InI (Cmcm), (001) face, 7.0 Å film; DFT-PBE; ionization potential 5.23 eV
alpha-quartz GeO2 (P3121), (0001) surface, 9.5 Å film; DFT-PBEsol; specific surface energy 0.67 J/m2
AlGaAu (F-43m); DFT-PBE; elastic constant C44 36.23 GPa; Hill-averaged Poisson ratio 0.365; polycrystalline longitudinal sound velocity 3.802 km s⁻¹; aggregate shear-wave velocity VS 1.752 km s⁻¹; Debye temperature derived from elastic moduli 220.0 K
Au4SnBi (R3), In substituting for Bi, 1 in 4; DFT-PBE; substitution energy -0.19 eV
TiNbAlC (P-6m2); DFT (r2SCAN); density of states within about 0.2 eV of the Fermi energy 0.342 states/eV per atom
ordered Mo0.5W0.5N (P-6m2), neutral tungsten antisite on the molybdenum site, 32-atom cell; DFT (r2SCAN); density of states within about 0.4 eV of the Fermi energy 0.505 states/eV per atom
TaNbAsP (Imm2), (010) surface, 5.1 Å film; DFT (LDA); density of states within about 0.2 eV of the Fermi energy 0.905 states/eV per atom
L10 CuNi; DFT-PBEsol; atomic volume 10.7 A^3/atom
AlB2-type TiB2, (11-20) face, 6.0 Å film; DFT-PBEsol; work function φ 4.70 eV [experiment: TiB2 (P6/mmm): work function 4.1 eV (298 K)]
ordered PbSe0.5Te0.5 (P4mm); GLLB-SC; calculated Eg (direct) 1.004 eV [experiment: PbSe0.5Te0.5 (alloy, Fm-3m): band gap 0.3 eV (300 K, optical gap)]
GaCu2ScO4 (P-3m1), mercury on the gallium site, 1 in 4; DFT-PBEsol; substitution energy 4.53 eV
BiSc2LaO6 (R3), neutral bismuth self-interstitial, 30-atom cell; revPBE; total spin magnetic moment of the cell 1 μ_B; maximum local spin moment 0.459 μ_B